Within rVV10, C₄H₃BrN₂ (P2₁/c, No. 14) (at 6 GPa) is found to have an average volume per atom of 10 Å^3/atom. In experiments on C4H3BrN2 (P21/c) at ambient pressure, the volume is 12.61 Å³/atom (193 K, diffraction).
Within SevenNet-0 (machine-learned potential), CuSi (F4̄3m, No. 216) is found to have an average volume per atom of 19 Å^3/atom.
Within r2SCAN, TaInF₃ (Pm3̄m, No. 221) (remark: doubtful: a missing or small moment may come from starting with too little spin, or none) is found to have an average volume per atom of 16 Å^3/atom.
Within r2SCAN, CaCu4P2 (R-3m) is found to have an average volume per atom of 15 Å^3/atom.
Ni₃GeSe₄ (Pmm2, No. 25) was studied in PBEsol, where its average volume per atom equals 19 Å^3/atom.
Within PBEsol, CaGeTe₂ (R3̄m, No. 166) is found to have an average volume per atom of 29 Å^3/atom.
Within PBEsol, LuHfNO2 (Imma) (at 2.5 GPa) is found to have an average volume per atom of 12 Å^3/atom.
Within HSE06, CsInCdCl₆ (P312, No. 149) is found to have an average volume per atom of 34 Å^3/atom.
Within PBEsol, Y2MnZrS6 (R3) (-1.6% biaxial strain in the (10-10) plane) is found to have an average volume per atom of 22 Å^3/atom.
Within PBEsol, InBPSb (P3m1, No. 156) (uniaxial [11̄00] strain of -1.2%) is found to have an average volume per atom of 21 Å^3/atom.
Within r²SCAN+D3(BJ), ordered GaSe₀.₂₅S₀.₇₅ (Pm, No. 6) is found to have an average volume per atom of 22 Å^3/atom.
NiPdGe₂ (P2₁/m, No. 11) was studied in r2SCAN, where its average volume per atom equals 14 Å^3/atom.